Simulation summary

1. La3FeAl2O9 (P-3m1, no. 164), +3.6% shear strain between [1-100] and [11-20]: DFT (PBE) largest spin moment on one atom 3.952 μB, energy relative to the unstrained cell 3.861 meV/atom, shear stress 3.845 GPa
2. Li6V7O14 (P-1, no. 2): DFT (r2SCAN) largest spin moment on one atom 1.770 μB
3. CaNi2Pb2O7 (Cmc2_1, no. 36): PBE+U largest spin moment on one atom 1.750 μB
4. NaLiNi6Ge4 (Immm, no. 71): DFT (PBE) largest spin moment on one atom 0.000 μB
5. Cr3P2O8 (P2_1/c, no. 14): DFT (r2SCAN) largest spin moment on one atom 3.740 μB
6. K4MnCu3F12 (Cmmm, no. 65): DFT (r2SCAN) largest spin moment on one atom 4.400 μB
7. NaNdO2 (I4_1/amd, no. 141), on the lattice of NaGdO2: PBEsol+U (remark: doubtful: the cell isn't fully relaxed) largest spin moment on one atom 2.906 μB
8. 2H-BaMnO3 (P63/mmc): rev-vdW-DF2 (remark: not the ground state) largest spin moment on one atom 2.707 μB [observed: ordered moment = 1.31 μB (for Mn, 1.7 K, neutron powder diffraction)]
9. Gd2Ru5Ga9 (I4/mmm, no. 139): PBE+U largest spin moment on one atom 6.910 μB
10. LiSrTiH6 (F-43m): hybrid DFT (HSE06) largest spin moment on one atom 0.770 μB
11. Mn2NiP2O8 (P2_1/c, no. 14): PBE+U largest spin moment on one atom 4.640 μB
12. Li2MnCl4 (Fmmm, no. 69): DFT (PBE) largest spin moment on one atom 4.382 μB